MACE-MPA-0 (machine-learned potential) gives Na2CdGeSe4 (space group I-42m) a volume of 25 Å³ per atom.
AM05 gives Sn3Pb3S2Se4 (space group C2) a volume of 26 Å³ per atom.
HSE06 predicts that TiMo2Co (space group Imm2) has a volume of 15 Å³ per atom.
PBEsol predicts that BaHgSe2 (space group Amm2) ([100] axis strained uniaxially by +2%) has a volume of 31 Å³ per atom. In experiments on unstrained BaHgSe2 (Pmc21), the volume is 30.76 Å³/atom (153 K, diffraction).